Calculated properties

Mg2GeO4 [Fd-3m] | SevenNet-0 (machine-learned potential) | ΔE_f -2.4 eV per atom
CSe2 [P42/mnm] | r2SCAN+rVV10 | V/N 30 A^3/atom
delafossite LaCuO2 [R-3m] | HSE | computed min. direct gap 3.969 eV | hole effective mass m_h* harmonically averaged over directions 3.017 m₀
Ba5Hg [C2/m] | r2SCAN+D3(BJ) | computed band-gap energy 0.0 eV
PtCd2Ag2 [Cm] | GGA-PBEsol | ΔE_f -0.1 eV per atom
Hf4AgIn3 [I4/mmm] | r²SCAN | DOS within ~0.2 eV of E_F 0.683 states/eV per atom
Ca3MgO [Pm-3m] | r2SCAN+rVV10 | V/N 24 A^3/atom
wurtz-stannite Cu2ZnGeSe4 | HSE | computed min. direct gap 0.977 eV; vs measured: Cu2ZnGeSe4 (I-4): band gap = 1.38 eV (powder, diffuse reflectance)
Pd4Cu3Ge [I4/mmm], +2.4% biaxial (001) strain at constant perpendicular cell length | MACE-MPA-0 (machine-learned potential) | E(ε) − E(0) 13.78 meV atom⁻¹ | mean in-plane stress (negative in compression) 6.175 GPa
TeO3 [P-421c], at 2 GPa | r2SCAN+D3(BJ) | hole effective mass m_h* harmonically averaged over directions 2.904 m₀
RuAl2 [I4/mmm], +1.5% biaxial (100) strain at constant perpendicular cell length | PET-OMat-S (machine-learned potential) | E(ε) − E(0) 7.158 meV atom⁻¹ | mean in-plane stress (negative in compression) 5.276 GPa
C18Br6 [Fdd2], at 1.5 GPa | GW (G0W0 from PBEsol) | computed min. direct gap 2.377 eV